Simulation summary

- CsLiGeF6 in P312: DFT (r2SCAN) calculated density 3.608 g/cm³, mean nearest-neighbor separation 1.961 Å, cell length a 5.156 Å, lattice parameter c 6.527 Å, avg. NN distance at the Cs site (6 neighbors) 2.963 Å
- lanthanum zirconium scandium germanide (La2ZrScGe2) in Immm: DFT (r2SCAN) calculated density 6.008 g/cm³, mean nearest-neighbor separation 3.013 Å, cell length a 4.346 Å, unit-cell parameter b 4.363 Å, lattice parameter c 16.30 Å, avg. NN distance at the Sc site (8 neighbors) 2.996 Å
- ErSi2 in I41/amd: DFT-PBEsol calculated density 6.839 g/cm³, mean nearest-neighbor separation 2.533 Å, cell length a 3.959 Å, lattice parameter c 13.85 Å, avg. NN distance at the Er site (12 neighbors) 3.032 Å [experiment: a = 3.937, c = 13.616 Å; ErSi2 (P6/mmm): density 7.257 g/cm³ (X-ray)]
- Be2 S5 Te2 Zn5 in R3m: DFT (r2SCAN) calculated density 4.383 g/cm³, mean nearest-neighbor separation 2.301 Å, cell length a 3.865 Å, lattice parameter c 66.82 Å, avg. NN distance at the Be site (4 neighbors) 2.260 Å
- strontium calcium gold antimonide (SrCaAuSb) in F-43m: hybrid DFT (HSE06) calculated density 6.453 g/cm³, mean nearest-neighbor separation 3.341 Å, cell length a 7.717 Å, avg. NN distance at the Sb site (8 neighbors) 3.341 Å
- calcium tantalum niobium oxide (Ca2TaNbO7) in Cm: DFT (r2SCAN) calculated density 4.395 g/cm³, mean nearest-neighbor separation 1.937 Å, cell length a 6.750 Å, unit-cell parameter b 9.671 Å, lattice parameter c 5.492 Å, lattice parameter β (conventional cell) 100.9 degrees
- YScO3 in Imma: DFT (r2SCAN) calculated density 4.829 g/cm³, mean nearest-neighbor separation 2.109 Å, cell length a 5.605 Å, unit-cell parameter b 8.101 Å, lattice parameter c 5.509 Å, shortest Sc nearest-neighbor distance 2.063 Å [experiment: YScO3 (perovskite, Pnma): density 4.931 g/cm³ (from unit-cell volume)]
- TiRh3 in Pm-3m, +1.5% uniaxial strain along [001]: DFT (r2SCAN) calculated density 10.56 g/cm³, mean nearest-neighbor separation 2.689 Å, shortest bond length from Ti to its first coordination sphere 2.689 Å, longest Ti–neighbour distance in the first coordination sphere 2.715 Å, average transverse strain -0.478 % [experiment: unstrained TiRh3 (Pm-3m): density 10.51 g/cm³]
- SiSO in I212121: DFT (r2SCAN) calculated density 2.279 g/cm³, mean nearest-neighbor separation 1.795 Å, cell length a 4.758 Å, unit-cell parameter b 5.673 Å, lattice parameter c 8.222 Å, mean interatomic distance between sulfur and its 2 nearest neighbouring atoms 2.116 Å
- L12 TiPd3, (001) biaxial strain, ε = -1%: DFT (r2SCAN) calculated density 10.43 g/cm³, mean nearest-neighbor separation 2.725 Å, shortest bond length from Ti to its first coordination sphere 2.725 Å, longest Ti–neighbour distance in the first coordination sphere 2.754 Å, ε⊥ (normal to the (001) plane) 1.087 %
- intermetallic Ru2Cu in I4/mmm: DFT (r2SCAN) calculated density 11.28 g/cm³, mean nearest-neighbor separation 2.588 Å, cell length a 2.714 Å, lattice parameter c 10.62 Å, avg. NN distance at the Cu site (12 neighbors) 2.661 Å
- Ag2 S1 Sn1 Te2 in P3m1: DFT-PBEsol calculated density 7.388 g/cm³, mean nearest-neighbor separation 2.803 Å, cell length a 4.031 Å, lattice parameter c 9.931 Å, avg. NN distance at the Ag site (6 neighbors) 2.833 Å
- Ge2 Mo1 Si2 V1 in Cm: DFT (r2SCAN) calculated density 6.956 g/cm³, mean nearest-neighbor separation 2.601 Å, cell length a 8.615 Å, unit-cell parameter b 3.231 Å, lattice parameter c 6.442 Å, lattice parameter β (conventional cell) 111.9 degrees
- intermetallic BaAl2Cd2 in I4/mmm: DFT-PBEsol calculated density 5.553 g/cm³, mean nearest-neighbor separation 2.918 Å, cell length a 4.577 Å, lattice parameter c 11.88 Å, avg. NN distance at the Cd site (4 neighbors) 2.763 Å
- Ir6Zn3AlGa2 in Immm: DFT (r2SCAN) calculated density 15.48 g/cm³, mean nearest-neighbor separation 2.596 Å, cell length a 4.246 Å, unit-cell parameter b 6.014 Å, lattice parameter c 12.74 Å, mean interatomic distance between gallium and its 8 nearest neighbouring atoms 2.602 Å
- Al1 Ga3 P3 Sb1 in P3m1: DFT (r2SCAN) calculated density 4.193 g/cm³, mean nearest-neighbor separation 2.399 Å, cell length a 3.966 Å, lattice parameter c 13.11 Å, avg. NN distance at the Al site (4 neighbors) 2.401 Å
- lithium zinc indium selenide (LiZn2InSe4) in I-42m: hybrid DFT (HSE06) calculated density 4.809 g/cm³, mean nearest-neighbor separation 2.499 Å, cell length a 5.804 Å, lattice parameter c 11.65 Å, avg. NN distance at the In site (4 neighbors) 2.592 Å
- ScInPbI6 in P312: hybrid DFT (HSE06) calculated density 4.590 g/cm³, mean nearest-neighbor separation 3.005 Å, cell length a 7.922 Å, lattice parameter c 7.510 Å, mean radius of the first coordination shell around the iodine site 2.899 Å
- intermetallic PdNiCuAl in I-4m2: DFT (r2SCAN) calculated density 8.503 g/cm³, mean nearest-neighbor separation 2.556 Å, cell length a 3.861 Å, lattice parameter c 6.700 Å, avg. NN distance at the Al site (12 neighbors) 2.614 Å
- Al2PSb in R-3m: DFT-PBEsol calculated density 4.439 g/cm³, mean nearest-neighbor separation 2.613 Å, cell length a 3.673 Å, lattice parameter c 19.86 Å, avg. NN distance at the Al site (3 neighbors) 2.527 Å
- intermetallic Sr2PdAl2Ga in P-6m2: DFT-PBEsol calculated density 4.459 g/cm³, mean nearest-neighbor separation 2.797 Å, cell length a 4.338 Å, lattice parameter c 9.263 Å, mean interatomic distance between gallium and its 3 nearest neighbouring atoms 2.505 Å, mean interatomic distance between aluminum and its 3 nearest neighbouring atoms 2.505 Å
- scandium ruthenium silicide (Sc3Ru2Si) in P4/mmm: DFT (r2SCAN) calculated density 6.059 g/cm³, mean nearest-neighbor separation 2.759 Å, cell length a 3.291 Å, lattice parameter c 9.238 Å, avg. NN distance at the Si site (14 neighbors) 2.982 Å
- O8 Pb2 Si1 Sn1 in Cmmm: DFT (r2SCAN) calculated density 8.034 g/cm³, mean nearest-neighbor separation 1.922 Å, cell length a 6.685 Å, unit-cell parameter b 6.729 Å, lattice parameter c 6.334 Å, avg. NN distance at the Pb site (6 neighbors) 2.154 Å
- strontium titanium fluoride (SrTiF5) in C2/c: hybrid DFT (HSE06) calculated density 3.282 g/cm³, mean nearest-neighbor separation 2.021 Å, cell length a 9.447 Å, unit-cell parameter b 6.844 Å, lattice parameter c 7.945 Å, lattice parameter β (conventional cell) 114.8 degrees
- IrRu in C2/m: DFT (r2SCAN) calculated density 17.59 g/cm³, mean nearest-neighbor separation 2.663 Å, cell length a 9.826 Å, unit-cell parameter b 2.718 Å, lattice parameter c 4.722 Å, lattice parameter β (conventional cell) 118.5 degrees
- strontium scandium tantalum oxide (Sr2ScTaO6) in P4/mmm: hybrid DFT (HSE06) calculated density 6.226 g/cm³, mean nearest-neighbor separation 2.153 Å, cell length a 5.731 Å, lattice parameter c 4.037 Å, avg. NN distance at the Sr site (12 neighbors) 2.863 Å
- Ba2ScO3F in P4/nmm: DFT (r2SCAN) calculated density 5.479 g/cm³, mean nearest-neighbor separation 2.289 Å, cell length a 4.137 Å, lattice parameter c 13.69 Å, avg. NN distance at the Sc site (5 neighbors) 2.071 Å
- aluminum phosphide (Al2P) in P-3m1: DFT (r2SCAN) calculated density 2.806 g/cm³, mean nearest-neighbor separation 2.558 Å, cell length a 3.255 Å, lattice parameter c 10.96 Å, avg. NN distance at the P site (3 neighbors) 2.372 Å
- YSeF (yttrium fluoroselenide) in P4/nmm: hybrid DFT (HSE06) calculated density 4.858 g/cm³, mean nearest-neighbor separation 2.736 Å, cell length a 4.564 Å, lattice parameter c 6.134 Å, avg. NN distance at the Se site (4 neighbors) 2.793 Å
- intermetallic TiNbCr4 in F-43m: DFT (r2SCAN) calculated density 7.157 g/cm³, mean nearest-neighbor separation 2.567 Å, cell length a 6.866 Å, avg. NN distance at the Ti site (16 neighbors) 2.878 Å
- YLuAgO2 in I4mm: DFT (r2SCAN) calculated density 7.649 g/cm³, mean nearest-neighbor separation 2.416 Å, mean interatomic distance between yttrium and its 4 nearest neighbouring atoms 2.227 Å, mean interatomic distance between lutetium and its 4 nearest neighbouring atoms 2.188 Å
- intermetallic Zr4TaAl in Amm2: DFT (r2SCAN) calculated density 7.594 g/cm³, mean nearest-neighbor separation 3.032 Å, cell length a 4.331 Å, unit-cell parameter b 4.326 Å, lattice parameter c 13.37 Å, mean interatomic distance between tantalum and its 8 nearest neighbouring atoms 3.040 Å